First-principles data

At the r²SCAN+D3(BJ)-ATM level, substitutional selenium on the bromine site in hexagonal YHBrI (P63mc, hexagonal) (1 in 8) (remark: doubtful) shows a calculated widest gap near the Fermi level of 3.202 eV. According to DFT-PBEsol, Sb substituting for Mg in MgZn2S2Se (Imm2) (1 in 9) has a calculated widest gap near the Fermi level of 0.791 eV and a calculated gap between filled and empty levels of 0.084 eV. According to DFT-r2SCAN, a neutral S vacancy (site 3 of 6) in a sheet of Hf2S3Se (36-atom cell) has a calculated widest gap near the Fermi level of 1.625 eV and a calculated gap between filled and empty levels of 0.000 eV. According to DFT-HSE06, trigonal MgCdZn4O6 (P3, trigonal) has a calculated widest gap near the Fermi level of 2.587 eV and a calculated gap between filled and empty levels of 2.587 eV. At the DFT-HSE06 level, tetragonal La3O4At (P4/mmm, tetragonal) shows a calculated widest gap near the Fermi level of 3.892 eV and a calculated gap between filled and empty levels of 3.892 eV. At the revTPSS level, Te substituting for I in Ca2BiI (R-3m) (1 in 7) shows a calculated widest gap near the Fermi level of 0.887 eV and a calculated gap between filled and empty levels of 0.000 eV. At the DFT-PBEsol level, substitutional arsenic on the sulfur site in orthorhombic Mg5SSe4 (Immm, orthorhombic) (1 in 7) shows a calculated widest gap near the Fermi level of 1.344 eV and a calculated gap between filled and empty levels of 0.163 eV. At the optB86b-vdW level, Zn4P6N12Se (I-43m) shows a calculated widest gap near the Fermi level of 4.295 eV and a calculated gap between filled and empty levels of 4.295 eV. At the RS-DDH level, substitutional oxygen on the chlorine site (site 1 of 2) in rhombohedral KNa2YCl6 (R3, rhombohedral) (1 in 18) shows a calculated widest gap near the Fermi level of 5.703 eV, a calculated gap between filled and empty levels of 5.703 eV, a net spin moment of the cell of 1 μB and a largest spin moment on one atom of 0.892 μB. According to PBEsol+D3(BJ), Sb substituting for Se in MgPb2S2Se (I4/mmm) (1 in 5) (remark: doubtful: the moment doesn't fit the electron count, so bands are partly filled on this k-mesh) has a calculated widest gap near the Fermi level of 0.595 eV and a calculated gap between filled and empty levels of 0.000 eV. At the DFT-r2SCAN level, substitutional iodine on the tellurium site in tetragonal Sr2OTe (P4/nmm, tetragonal) (1 in 8) shows a calculated widest gap near the Fermi level of 2.394 eV and a calculated gap between filled and empty levels of 0.000 eV. According to DD-RSH-CAM, a neutral vacant titanium site in triclinic MgTiO3 (P-1, triclinic) (30-atom cell) (remark: doubtful) has a calculated widest gap near the Fermi level of 2.564 eV. Experimentally, undoped MgTiO3 (geikielite, R-3) has a band gap of 3.7 eV. According to r²SCAN+D3(BJ)-ATM, monoclinic Sc3In2AlN6 (P2/m, monoclinic) has a calculated widest gap near the Fermi level of 1.381 eV and a calculated gap between filled and empty levels of 1.381 eV. At the vdW-DF2 level, substitutional thallium on the rubidium site in orthorhombic RbCu2I3 (Pnma, orthorhombic) (1 in 8) shows a calculated widest gap near the Fermi level of 2.401 eV and a calculated gap between filled and empty levels of 2.401 eV. At the PBEsol0 level, substitutional rhenium on the strontium site in tetragonal Sr2SnO4 (P42/ncm, tetragonal) (1 in 8) shows a calculated widest gap near the Fermi level of 2.571 eV, a calculated gap between filled and empty levels of 2.571 eV, a net spin moment of the cell of 3 μB and a largest spin moment on one atom of 2.597 μB. Measurements on undoped Sr2SnO4 (Cmce) find an optical gap of 4.6 eV (roughly, at an unstated temperature, by optical absorption). According to DFT-r2SCAN, a neutral O vacancy (site 1 of 4) in CrVP2O8F2 (P-1) (28-atom cell) has a calculated widest gap near the Fermi level of 0.827 eV and a calculated gap between filled and empty levels of 0.597 eV.